Computed values

compound, space group, system, functional, remark, result, observed
AlGaAs2, Cm, "(010) surface, 6.0 Å film", rSCAN, -, electron affinity (EA) 4.53 eV, -
Nb3Sb, P42/mmc, "Pb substituting for Sb, under -2.4% of biaxial strain in the (001) plane, 12.5% Pb", GGA-PBE, doubtful, electronic DOS in a window of about ±0.4 eV centered on the Fermi energy 0.587 states/eV per atom, -
C15 CaAl2, Fd-3m, "Zr substituting for Ca, 6.25% Zr", GGA-PBEsol, -, electronic DOS in a window of about ±0.4 eV centered on the Fermi energy 0.481 states/eV per atom, -
(101) phi-AgIn2 surface, #140, 8.9 Å slab, GGA-PBE, -, average nearest-neighbor distance 2.915 angstrom; separation of the film's two opposite outermost atomic planes 7.577 angstrom; shortest interatomic distance d_min 2.854 angstrom, -
Si3P4, #220, -, revTPSS, -, electronic DOS in a window of about ±0.4 eV centered on the Fermi energy 0.247 states/eV per atom, -
(110) thortveitite-type Zn2V2O7 surface, -, 15.1 Å slab, GGA-PBEsol, -, ionisation energy 7.41 eV, -
Zn2SiO4 phase II, -, "neutral interstitial Zn, 28-atom cell, chemical potentials of the pure elements", GGA-PBE, -, defect formation enthalpy ΔHf 4.14 eV, -
niobium tungsten silicide NbWSi4, #65, "neutral missing Si atom (next to 3 Nb, 5 Si and 2 W), 36-atom cell, chemical potentials of the pure elements", r2SCAN meta-GGA, -, defect formation enthalpy ΔHf 3.05 eV, -
lead cadmium telluride Pb3CdTe4, #166, -, MACE-MPA-0 (machine-learned potential), -, elastic constant C44 18.90 GPa, -
NiFe, P-6m2, "(11-20) surface, 4.9 Å film", GGA-PBEsol, -, electron work function 4.39 eV, -
lanthanum scandium gallium telluride La3ScGa2Te9, #157, -, PBE+D3(BJ), doubtful, me* 0.33 mₑ, -
anatase HfO2, I41/amd, -, MACE-MPA-0 (machine-learned potential), -, volume per atom 14.2 Å^3/atom, HfO2 (P21/c): volume 11.53 Å³/atom (diffraction)
alpha-CsCl, -, "Br substitutional on Cl, 1 out of 16", GGA-PBE, -, lattice parameter a 4.220 angstrom; mean distance between the dopant and its 8 nearest neighbours 3.701 angstrom; relative change in volume per atom 0.919 %, -
strontium silver arsenide SrAg2As2, #129, "(100) facet, 8.8 Å slab", revPBE+D3(BJ), -, electron work function 4.03 eV, -
monoclinic Ga2O3, -, "N substitutional on O (site 3 of 3), with 16.7% nitrogen", r2SCAN meta-GGA, doubtful, calculated maximum gap around the Fermi energy 1.073 eV, undoped Ga2O3 (C2/m): band gap 4.8 eV (approximate)
zircon-type ZrSiO4, -, -, GGA-PBE, -, formation energy -3.12 eV per atom, "formation enthalpy -2033.4 kJ/mol (zircon, 298 K)"